First-principles data

As measured, EuCdGeSe4 (Ama2) has a = 10.752, b = 10.627, c = 6.674 Å (293 K, X-ray diffraction, on the paper's own axes).
Q: What does DFT (PBEsol) give for orthorhombic EuCdGeSe4 (space group Ama2)?
A: The cell parameter a is 10.570 Å, the cell length b is 10.397 Å and the unit-cell parameter c is 6.630 Å.

Q: What does LAK give for LuCoC2 (space group Amm2)?
A: The spin moment of cobalt is 0.83 μ_B.